First-principles data

monoclinic KNaTl2Cl4 (potassium sodium thallium chloride) (P2/m) by r2SCAN meta-GGA => density ρ 4.250 g cm⁻³, mean nearest-neighbour distance 3.020 Å, cell parameter a 7.521 Å, unit-cell parameter b 4.339 Å, c-axis length 7.746 Å, conventional unit cell angle β 108.8 deg
rhombohedral CaY2SnO6 (calcium yttrium tin oxide) (R3), (10-10) biaxial strain, ε∥ = +4.5%, ε⊥ = 0 by DFT-LDA => strain energy 48.02 meV/atom, avg. in-plane stress (+ = tension) 11.56 GPa
monoclinic Rb2V2Br3Cl3 (Pm) by r2SCAN meta-GGA (remark: not the ground state; doubtful: two programs disagree under PBEsol) => volume per atom 29 Å³/atom
MnSnF6 (Fm-3m) by GGA-PBEsol (remark: not the ground state) => bulk modulus 78 GPa
rhombohedral Sb, biaxial ε∥ = -3%, (10-10) plane by HSE12s (remark: without LO-TO splitting) => ω_max(Γ) 166 1/cm; vs experiment: unstrained Sb (rhombohedral beta-phase (grey arsenic type), R-3m): highest zone-centre phonon 149.2 cm⁻¹ (Raman spectroscopy)
monoclinic Zn2MoO5 (zinc molybdenum oxide) (C2), external pressure of 6 GPa by HSE06 hybrid DFT (remark: without LO-TO splitting) => ω_max(Γ) 878 1/cm
trigonal SrRu2O6 (strontium ruthenium oxide) (P-31m), sheared by +2.25% between the [1-100] and [0001] axes by r2SCAN meta-GGA => mean nearest-neighbour distance 1.991 Å, shortest Sr–neighbor distance in the first coordination shell 2.502 Å, d_max from Sr to its first coordination shell 2.570 Å
tetragonal KP3 (potassium phosphide) (I4/mcm), in the unit cell of RbP3 by r2SCAN meta-GGA => mean nearest-neighbour distance 2.374 Å, mean distance d_avg of the 8 nearest atoms from the K site 3.642 Å
monoclinic HgBeZn2S2Se2 (P2), sheared by +4.5% between the [001] and [010] axes by r2SCAN meta-GGA (remark: without LO-TO splitting) => ω_max(Γ) 473 1/cm
rhombohedral Ba2LaTaO6 (barium lanthanum tantalum oxide) (R-3), biaxial ε∥ = -1.2%, (10-10) plane by B1WC => calculated minimum direct energy gap 5.098 eV
rhombohedral CaSnS3 (calcium tin sulfide) (R-3c) by HSE06 hybrid DFT => lowest Γ-point phonon frequency excluding acoustic modes (imaginary reported as negative) -136.9 1/cm
tetragonal Sc-Ti-Ru-Al compound Sc3Ti3Ru2Al4 (I4/mmm), sheared by +6.75% between the [100] and [001] axes by r2SCAN meta-GGA => density of electronic states g(E) within roughly 0.4 eV on either side of the Fermi level 0.706 states/eV per atom, strain energy 20.12 meV/atom, shear stress 5.824 GPa
BeZnTe2 (R3m), +2.4% biaxial strain in the (0001) plane by GGA-PBEsol => strain energy 9.287 meV/atom, avg. in-plane stress (+ = tension) 2.578 GPa
rhombohedral Ta-Ir-Ru-Al compound TaIrRuAl (R3m) by GGA-PBEsol => E_f -0.6 eV atom⁻¹
tetragonal NbRu3Si2 (niobium ruthenium silicide) (P4/mmm) by MS0 => density of electronic states g(E) within roughly 0.4 eV on either side of the Fermi level 0.496 states/eV per atom
monoclinic CsGeFBr2 (P2_1/m) by HSE06 hybrid DFT (remark: doubtful: two programs disagree under PBEsol) => highest Gamma-point phonon wavenumber of the calculated cell 527.0 1/cm
MgTi5 (P-6m2), at 15 GPa by r2SCAN meta-GGA => lowest Γ-point phonon frequency excluding acoustic modes (imaginary reported as negative) 42.23 1/cm
monoclinic Ru5Ge (ruthenium germanide) (P2/m), under uniaxial strain of -1% in the [010] direction by SOGGA => volume per atom 13 Å³/atom
Ag4TeSe (P4mm) by optB88-vdW => E_f 0.0 eV atom⁻¹
YNiCdSi2 (I-4m2), on the lattice of YNiZnSi2 by HSE06 hybrid DFT (remark: without LO-TO splitting) => ω_max(Γ) 554 1/cm
rhombohedral NaGaO2 (sodium gallium oxide) (R-3m) by GGA-PBEsol => E_f -1.6 eV atom⁻¹
trigonal Be3Zn3S5Se (P3m1), biaxial ε∥ = -1%, (0001) plane by HSE06 hybrid DFT => calculated minimum direct energy gap 3.278 eV
monoclinic MgCd3Rh4Ge2 (magnesium cadmium rhodium germanide) (Cm) by r2SCAN meta-GGA => density of electronic states g(E) within roughly 0.4 eV on either side of the Fermi level 0.405 states/eV per atom, highest Gamma-point phonon wavenumber of the calculated cell 322.9 1/cm, alloy formation enthalpy from the Immm parent compounds Mg2Rh2Ge and Cd2Rh2Ge -0.144 meV/atom
tetragonal Sr-Hf-Pd compound SrHfPd2 (P4/mmm) by GGA-PBEsol => lowest Γ-point phonon frequency excluding acoustic modes (imaginary reported as negative) 64.95 1/cm, phonon contribution to the basal-plane electrical resistivity at room temperature 13.54 uOhm cm, phonon-limited electrical resistivity ρc at room temperature 19.81 uOhm cm, EPC constant λ 0.238, electron MFP at room temperature 9.727 nm